Experimentally, PbO (P4/nmm) has a smallest direct gap of 2.84 eV (300 K, optical absorption). HSE06 hybrid DFT gives orthorhombic PbO a calculated smallest direct gap of 3.26 eV. r2SCAN+U predicts that Mg3MnFe4Mo4O16 (C2/m) has a magnetic moment per atom of 0.00 μB/atom. r2SCAN+DMFT at 600 K predicts that LaNi3Tc4O12 (Im-3) (double counting: following, bands: r2scan, kelvin: 600) has a magnetic-ion contribution to the states at the poorer edge of the DMFT gap (0 if there is no gap or a wide band sets it) of 0.00 %. G0W0@r2SCAN (with r2SCAN's spin-orbit coupling added) gives KNaBi4V2O12 (P1) a calculated min. direct gap (G0W0, incl. SOC) of 4.42 eV and a lowest direct bandgap relative to the fundamental bandgap (one-shot GW with spin-orbit interaction) of 0.05 eV.